DFT results

According to DFT-r2SCAN, Nb6C2ON3 in Cm, No. 8 has a volume of 11.7 Å³ per atom.
According to PET-OMat-S (machine-learned potential), MnGaGe in P4/nmm, No. 129 has a volume of 15.2 Å³ per atom.
At the DFT-PBEsol level, Ca2AsI in R3m shows a volume of 30.4 Å³ per atom. In experiments on Ca2AsI (R-3m), the volume is 31.10 Å³/atom (diffraction).
At the DFT-HSE06 level, HfPt2Ga in P6_3/mmc, No. 194 shows a volume of 17.0 Å³ per atom.
According to DFT-r2SCAN, SrCaO2 in P4/mmm has a volume of 15.7 Å³ per atom.
According to r2SCAN-L, Pd2Cu2Zn in I4/mmm, No. 139 has a volume of 13.5 Å³ per atom.
At the PET-OMAD-S (machine-learned potential) level, NaLiBe2Bi2 in P-3m1, No. 164 shows a volume of 21.0 Å³ per atom.
At the rev-vdW-DF2 level, Hf3Zr2S6Se4 in P3m1 (at 1 GPa) shows a volume of 22.8 Å³ per atom.
At the rev-vdW-DF2 level, Mo2GeSn in R-3m, No. 166 shows a volume of 22.6 Å³ per atom.
According to PET-OMat-S (machine-learned potential), Co4Ga3Ge in P4/mmm, No. 123 has a volume of 12.1 Å³ per atom.
At the DFT (LDA) level, In3N2 in C2/m, No. 12 shows a volume of 14.9 Å³ per atom.
At the DFT-PBEsol level, Co2Cu2Al in I4/mmm, No. 139 shows a volume of 11.1 Å³ per atom.